Computed values

LiBa4Ag3 (Pmm2); r²SCAN; λep⟨(ħω)²⟩ in r²SCAN, including any correction for spin–orbit coupling 39 meV²; α²F-weighted log-average phonon energy from r2SCAN, including any correction for SOC 6.8 meV
Dy₁₂Ge₅S₂₈ (No. 1); HSE06 (remark: 4f moments left out); net magnetization 0.0 μB/atom
Ta₆Zn₇ (No. 166); isotropic Eliashberg theory in r²SCAN; r2SCAN superconducting transition temperature from isotropic Eliashberg theory 0.0 K
Al2Si4O10(O2) (P-1); r²SCAN+rVV10; phononic thermal conductivity κph parallel to the crystallographic a axis at 300 K from the BTE at the r2SCAN level 26.86 W/m-K; κL along b at 300 K (r2SCAN, phonon BTE) 27.53 W/m-K; c-axis lattice thermal conductivity at 300 K from the Boltzmann transport equation with r2SCAN 3.12 W/m-K; phonon mean free path at 50% cumulative lattice thermal conductivity at 300 K (BTE, r2SCAN) 38.6 nm; average LTC at 300 K excluding isotope scattering, from r2SCAN Boltzmann transport calculations 19.81 W/m-K; relative weight of four-phonon processes in the scattering of heat-conducting phonons at 300 K (r2SCAN Boltzmann transport) 8.2 %
NaBiS₂ (No. 166); G0W0 with spin-orbit coupling; calculated band gap 1.7 eV [measured: NaBiS2 (alloy, Fm-3m): band gap 1.4 eV (nanostructure, optical absorption)]
HgGeS (Pmmn); r²SCAN+rVV10; volume 24 Å3/atom
Sr₃Os₂O₉ (No. 166), pH: 7; a Pourbaix diagram (r²SCAN, with tabulated energies of ions and oxides); ΔG_pbx (pH 7, 1.23 V) 0.28 eV/atom; dissolved plus gaseous atom fraction on an O- and H-free basis (pH = 7, E = 1.23 V) 100 %; Pilling–Bedworth ratio for the O-containing solids formed at pH 7 and 1.23 V 0.0
Ni₃CuBe₂ (No. 123); r²SCAN+rVV10; width of the photon-energy interval showing hyperbolic behaviour 0.00 eV; CIELAB chroma 5; CIE L* 83; a* value 0.00; CIE b* 5; minimum plasma frequency over polarization directions 5.56 eV
SrNi₃Ga₂ (No. 191); isotropic Eliashberg theory in r²SCAN; isotropic Eliashberg Tc 0.0 K
Sr₃V₂O₈ (No. 64); HSE06; calculated band gap 5.2 eV [measured: Sr3V2O8 (rhombohedral, R-3m): optical gap 3.85 eV (fundamental absorption boundary, optical absorption)]
ordered Mg₀.₈Cd₀.₂Te (10-10) surface (No. 156); r²SCAN+rVV10; surface energy γ 0.4 J/m^2
NaLiZnS2 (P3m1), (10-12) surface; r²SCAN+rVV10; surface energy γ 0.6 J/m^2